DFT results

GGA-PBEsol gives ErAlSi2 in P-3m1 a total magnetic moment per atom of 0.61 μB/atom.
GGA-PBEsol gives WCoNi2Al4 in P4/mmm a total magnetic moment per atom of 0.10 μB/atom.
r²SCAN predicts that tetragonal potassium manganese fluoride in I4/mcm (uniaxial [001] strain of -1.5%) (remark: not the ground state) has a total magnetic moment per atom of 1.00 μB/atom.
LDA (VWN) predicts that W2CoPt9 in P4/mmm has a total magnetic moment per atom of 0.13 μB/atom.
GGA-PBEsol predicts that Co3Si2 in P4/mmm has a total magnetic moment per atom of 0.46 μB/atom.
rev-vdW-DF2 gives ReCl4 in Cmmm a total magnetic moment per atom of 0.00 μB/atom.
LDA (VWN) gives TaRuCoGa in F-43m (-1% biaxial strain in the (111) plane) a total magnetic moment per atom of 0.17 μB/atom.
GGA-PBEsol gives FeCoPd6 in P4/mmm (external pressure of 10 GPa) a total magnetic moment per atom of 0.89 μB/atom.
rMS-RPBEl predicts that Mn4NiIr3 in I4/mmm has a total magnetic moment per atom of 2.12 μB/atom.
optB86b-vdW+U gives KGdTe2 in R-3m (+1.5% uniaxial strain along [1-100]) a total magnetic moment per atom of 1.75 μB/atom.
HSE gives K4IrS4 in C2/m (remark: not the ground state) a total magnetic moment per atom of 0.33 μB/atom.
GGA-PBEsol predicts that ZnMn2CrO6 in R3 has a total magnetic moment per atom of 0.40 μB/atom.
LDA gives HfTiVTe6 in P3m1 (+1.6% (0001) biaxial strain) a total magnetic moment per atom of 0.14 μB/atom.
vdW-DF2 predicts that Ni5Cu7 in P3m1 (-1.2% biaxial strain in the (0001) plane) has a total magnetic moment per atom of 0.12 μB/atom.
mTASK predicts that Cs2NpBr6 in Fm-3m (remark: not the ground state) has a total magnetic moment per atom of 0.33 μB/atom.
MS0 gives ordered MnIn0.2Al0.8 in P4/mmm a total magnetic moment per atom of 1.24 μB/atom.
GGA-PBEsol predicts that SrRuCoO6 in P-31m has a total magnetic moment per atom of 0.20 μB/atom.
r²SCAN predicts that CeCuHf2N4 in Cmcm has a total magnetic moment per atom of 0.07 μB/atom.
LDA+U predicts that CeCuPb in P63/mmc has a total magnetic moment per atom of 0.29 μB/atom.
GGA-PBEsol gives PdFeCoNi in Pmmm (at 3 GPa) (remark: doubtful: the run may have ended in a false, metastable or unconverged electronic or spin state) a total magnetic moment per atom of 0.43 μB/atom. Experimentally, Fe0.25Co0.25Ni0.25Pd0.25 (alloy, Fm-3m) at ambient pressure has a saturation moment per atom of 1.458 μB (50 K, isothermal magnetization curve).
HSEsol predicts that La4Ni3PtO10 in P-1 (-3% (001) biaxial strain) has a total magnetic moment per atom of 0.22 μB/atom.
PBEsol+SOC predicts that Y2TiLi6 in P6/mmm (remark: doubtful) has a total magnetic moment per atom of 0.00 μB/atom.
GGA-PBEsol predicts that Mn2Fe3Co3 in R-3m (remark: doubtful) has a total magnetic moment per atom of 0.53 μB/atom.
B1WC predicts that CuAlF6 in P-3 (-2.4% biaxial strain in the (0001) plane) (remark: doubtful) has a total magnetic moment per atom of 0.08 μB/atom.
GGA-PBEsol predicts that KCuMnCl6 in P312 has a total magnetic moment per atom of 0.33 μB/atom.
GGA-PBEsol predicts that MgVO3 in R-3 (spins alternating (10-10) planes) has a total magnetic moment per atom of 0.00 μB/atom.
GGA-PBEsol gives Co3Cu2In in C2/m a total magnetic moment per atom of 0.71 μB/atom.
GGA-PBEsol gives MoSn2O6 in P42/mnm a total magnetic moment per atom of 0.09 μB/atom.
GGA-PBEsol predicts that Mn2Pd3Al in P4mm (FM state) has a total magnetic moment per atom of 1.30 μB/atom.
LDA gives CrSiO3 in Pmma (spin spiral, turn angle 120°) (remark: doubtful: it relaxed to a cell whose proportions differ from the given one's by over 8%) a total magnetic moment per atom of 0.00 μB/atom.
WC gives NpNi2Si2 in I4/mmm a total magnetic moment per atom of 0.00 μB/atom.
WC predicts that Co in Fm-3m has a total magnetic moment per atom of 1.63 μB/atom. In experiments on Co (Fm-3m), the saturation moment per atom is 1.753 μB (fcc, 0 K).